First-principles data

DFT (PBEsol) predicts that tetragonal ordered PbZr0.5Ti0.5O3 in P4/mmm (at 5 GPa) has a volume per atom of 13 Å^3/atom.
rev-vdW-DF2 predicts that NiO in Fm-3m (+1.5% biaxial strain in the (001) plane) (remark: not the ground state) has a volume per atom of 9 Å^3/atom. When unstrained NiO (Fm-3m) is measured, the volume is 9.11 Å³/atom (diffraction).
r2SCAN meta-GGA predicts that monoclinic HfSnS3O in Cm has a volume per atom of 21 Å^3/atom.
r2SCAN meta-GGA gives monoclinic NaFeO2 in C2/m (-2% uniaxial strain along [001]) a volume per atom of 10 Å^3/atom. In the lab, unstrained NaFeO2 (Pna21) shows a volume of 13.60 Å³/atom (diffraction).
r2SCAN meta-GGA predicts that B1 AlN (+2% biaxial strain in the (111) plane) has a volume per atom of 9 Å^3/atom. Experimentally, unstrained AlN (P63mc) has a volume of 10.43 Å³/atom (diffraction).
MACE-MPA-0 (machine-learned potential) gives cubic Mn3Ni2Si in Fd-3m (+1.5% biaxial strain in the (001) plane) a volume per atom of 13 Å^3/atom.
r2SCAN meta-GGA gives trigonal ordered Sn0.25Ge0.25Si0.5O2 in P3 (+1.6% biaxial strain in the (0001) plane) a volume per atom of 18 Å^3/atom.
r2SCAN meta-GGA predicts that PdCoSi in P-62m has a volume per atom of 12 Å^3/atom.
DFT (PBE) predicts that trigonal ZrMoCN in P-3m1 (+3% biaxial strain in the (0001) plane) has a volume per atom of 12 Å^3/atom.
DFT (PBE) gives tetragonal CsPbICl2 in P4/mmm a volume per atom of 43 Å^3/atom.
Tersoff (force field) gives rhombohedral ordered Ge0.125Si0.875 in R3m (-1% biaxial strain in the (0001) plane) a volume per atom of 20 Å^3/atom.
Stillinger-Weber (force field) gives tetragonal ordered CdSe0.4Te0.6 in I-4m2 a volume per atom of 31 Å^3/atom.
PET-MAD-S 1.6 (machine-learned potential) gives orthorhombic HfNiSi2 in Pmma (at 12 GPa) a volume per atom of 14 Å^3/atom.
PET-OMAD-S (machine-learned potential) predicts that orthorhombic Zn3MoN4 in Pmc2_1 has a volume per atom of 12 Å^3/atom. As measured, Zn3MoN4 (Pmn21) has a volume of 12.33 Å³/atom (295 K, diffraction).
DFT (PBE) gives V2H in C2/m a volume per atom of 10 Å^3/atom.
EAM (force field) predicts that CoNi3Cu8 in Pm-3m has a volume per atom of 14 Å^3/atom.